First-principles data

crystal	symmetry	system	functional	remark	result	experiment
Ta₃O₅F₄	No. 12	-	DFT-r2SCAN	-	total magnetic moment per atom 0.00 μB/atom	-
InHgCuTe₃	No. 17	-	DFT-HSE06	-	volume 32.1 Å^3/atom	-
Sc₃PbTe₆	No. 12	-	DFT-PBEsol	-	mass per unit volume 5.77 g/cm³; formation energy ΔEcp relative to the most competing phases 52 meV per atom; density of states at the Fermi energy 0.22 per eV per atom	-
Cu₂AsO₄	No. 62	-	r2SCAN+U	the magnetic order is undecided	total magnetic moment per atom 0.00 μB/atom	-
ThRa₆O₈	No. 225	-	DFT-r2SCAN	-	total magnetic moment per atom 0.00 μB/atom	-
ullmannite-type IrBiTe	-	-	r2SCAN+rVV10	-	bulk elastic modulus 126 GPa	-
MnBaO₃	No. 185	-	r2SCAN+U	-	maximum local magnetic moment 2.54 μB; saturation magnetization 0.00 T; energetic preference for ferromagnetism over the lowest-lying alternative ordering -99 meV per magnetic atom	ordered moment = 1.31 μB (for Mn, at 1.7 K, by neutron diffraction, on a powder)
Sr₃BaCs₄Sb₃AsO₁₂	No. 146	-	DFT-r2SCAN	-	formation energy -2.08 eV atom⁻¹	-
AlY₂TeSeBr₃Cl₂	No. 5	-	DFT-HSE06	-	calculated energy gap 3.61 eV	-
Be₁₅Pd₂Li	No. 156	-	DFT-r2SCAN	-	r2SCAN electron-phonon resistivity at 300 K in the lowest-resistivity direction, including any SOC correction 12.27 μΩ cm	-
Ca₂Na₅N	No. 166	-	DFT-PBEsol	-	phonon contribution to the resistivity at T = 300 K along the best-conducting axis 4.02 μΩ cm; maximum-to-minimum directional resistivity ratio 22.06; phonon-limited electrical resistivity at 77 K from the Ziman formula 1.06 μΩ cm; phonon-limited temperature coefficient of resistivity α (300 K) 0.358 % per K; electron mean free time in the Drude model at 300 K 41.0 fs; unscreened plasma energy ħω_p calculated with the PBEsol functional 4.50 eV	-
Ru₂Ba₃O₁₀	No. 143	element: Ru	r2SCAN, calibrated	-	⁹⁹Ru isomer shift 0.66 mm/s	-
CdMg₂As₂	No. 142	temperature: 300	Boltzmann equation in PET-MAD, on a structure that the potential relaxed and DFT didn't	-	mean LTC at 300 K (phonon Boltzmann equation, machine-learned force field) 1.02 W m-1 K-1; lattice thermal conductivity along the most conductive direction at 300 K from the Boltzmann transport equation with a machine-learned potential 1.08 W m-1 K-1; min. principal κL (300 K, BTE, MLIP) 0.90 W m-1 K-1; max-to-min anisotropy ratio of the phonon thermal conductivity at 300 K from BTE calculations with a machine-learned force field 1.20; mean phonon thermal conductivity κph at 300 K for isotopically pure material (Boltzmann transport, machine-learned force field) 1.02 W m-1 K-1; mean relative phonon linewidth at 300 K (BTE, machine-learning potential) 3.08 %	-
GaBa₂LiP₂S	No. 119	-	DFT-r2SCAN	-	bulk elastic modulus 53 GPa	-
VSi2N4	P63/mmc	temperature: 300	Boltzmann equation in r2SCAN+rVV10	without scattering by spins	directionally averaged lattice thermal conductivity κL at 300 K from the r2SCAN phonon BTE 129.44 W m-1 K-1; κ_lat along the lowest-conductivity axis (T = 300 K, r2SCAN+rVV10) 9.60 W m-1 K-1; highest-to-lowest directional ratio of lattice thermal conductivity κl at 300 K obtained by solving the BTE with r2SCAN force constants 19.72	-
(331) Be₂CuNi surface	No. 225	spin-unpolarized	DFT-r2SCAN	-	vacuum work function 4.79 eV	-
KY2CuO4	P-3m1	-	DFT-r2SCAN	-	calculated smallest valence-to-conduction band separation at the same k-point 3.09 eV	-
(010) MoBa₂O₅ surface	No. 33	-	DFT-r2SCAN	-	surface formation energy 0.48 J/m2	-
GaIn₂SiSe₃	No. 164	-	r2SCAN with independent particles and HSE06's gap, where absorption reaches 1 per μm	-	photon energy at α = 1 × 10⁴ cm⁻¹ 1.34 eV	-
La2YTa3O12	C2/c	-	HSEsol, of the electrons alone, at long wavelengths	-	index of refraction (n) 2.038; double refraction 0.108	-
GeSeS	No. 14	-	Meep, on r2SCAN with the gap of HSE06	-	extinction ratio of the wire-grid polariser at a wavelength of 193 nm 32.2 dB; wire-grid transmittance T at λ = 193 nm 25 %	-
CuBTe2	I-42d	-	DFT-r2SCAN	-	formation energy 0.12 eV atom⁻¹	-
MoLaBO₆	No. 4	-	DFT-r2SCAN	-	proportion of the positive part of the thermal expansion coefficient α at 300 K cancelled by phonons with Grüneisen parameter γ < 0, from the r2SCAN functional 6 %; r2SCAN full-QHA average linear CTE at 300 K 7.9 ×10⁻⁶ K⁻¹	-
LiNbGa2	P4/mmm	(311) surface	DFT-PBEsol	-	vacuum work function 3.85 eV	-